First-principles data

rhombohedral Sn2Ge2SSe3 (space group R-3m) (+0.8% (0001) biaxial strain) was studied in PET-MAD-S 1.6 (machine-learned potential), where its energy relative to the unstrained cell equals 0.786 meV/atom and its mean in-plane stress, positive in tension equals 0.624 GPa.

Within GGA-PBE, rhombohedral MnS (space group R-3m) is found to have a largest spin moment on one atom of 4.039 μB. As measured, MnS (α, Fm-3m) has an ordered moment of 5 μB (for Mn, low temperature, neutron diffraction).

Within PBE+D3(BJ), WMoSSe3 (space group Pmn21) (+1% biaxial strain in the (010) plane, other dimensions held) is found to have a hole mass (harmonic mean over directions) of 0.788 m_e, an energy relative to the unstrained cell of 2.608 meV/atom and a mean in-plane stress, positive in tension of 2.368 GPa.

Within GGA-PBEsol, a 2D form of HfZrVSe6 (biaxial strain ε∥ = +0.5%) (remark: doubtful) is found to have a work function of 5.52 eV.

Within PBE+D3(BJ), tetragonal CuSnO2 (space group P4mm) (uniaxially strained by -1.5% along [100]) (remark: doubtful) is found to have an energy relative to the unstrained cell of 1.376 meV/atom.

Within GFN1-xTB (tight binding), AlB3N4 (space group Pm) (+2% uniaxial strain along [100], other dimensions held) (remark: doubtful) is found to have a hole mass (harmonic mean over directions) of 1.287 m_e.

cubic PbSnHfZrO6 (space group F-43m) (same cell size and shape as PbSnHfTiO6) was studied in vdW-DF2, where its hole mass (harmonic mean over directions) equals 0.420 m_e.

B2 NiAl (space group Pm-3m) (-0.75% (111) biaxial strain) was studied in rSCAN, where its density of states within about 0.2 eV of the Fermi level equals 0.391 states/eV per atom, its mean Fermi velocity equals 7.343 10⁵ m/s, its energy relative to the unstrained cell equals 1.996 meV/atom and its mean in-plane stress, positive in tension equals -3.344 GPa.

trigonal AlAgCu2 (space group P-3m1) was studied in GGA-PBEsol (remark: doubtful), where its density of states within about 0.2 eV of the Fermi level equals 0.279 states/eV per atom, its Drude plasma energy (mean over directions) equals 7.233 eV, its Drude plasma energy (in the basal plane) equals 7.362 eV and its Drude plasma energy (along c) equals 6.966 eV.

Within GGA-PBE, rock-salt RbF (space group Fm-3m) (-3% biaxial strain in the (110) plane) is found to have a volume of 22.9 Å³/atom. Measurements on unstrained RbF (Fm-3m) find a volume of 22.43 Å³/atom (diffraction).

cubic NiSi2 (space group Fm-3m) (uniaxially strained by +1.2% along [001]) was studied in GGA-PBE, where its lowest optical phonon at the zone centre (negative if imaginary) equals 297.1 cm⁻¹.

tetragonal BaCaNb2O6 (space group P4/mmm) (+5.4% [001]/[110] shear strain) was studied in r²SCAN, where its density of states within about 0.2 eV of the Fermi level equals 0.245 states/eV per atom, its energy relative to the unstrained cell equals 7.535 meV/atom and its shear stress equals 3.393 GPa.